| crystal | symmetry | case | theory | volume [Å3/atom] | expt. |
|---|---|---|---|---|---|
| zinc-blende GaAs | F-43m | at 8 GPa | DFT (PBEsol) | 21 | GaAs (F-43m) at ambient pressure: volume = 22.59 Å³/atom (diffraction) |
| hcp Y | - | - | MEAM (force field) | 33 | volume = 33.18 Å³/atom (diffraction) |
| NbVCN | #156 | - | PET-MAD-S 1.6 (machine-learned potential) | 10 | - |
| rock salt CaS | #225 | under biaxial strain of +1.6% in the (111) plane | PBE+D3 | 23 | unstrained CaS (Fm-3m): volume = 23.03 Å³/atom (diffraction) |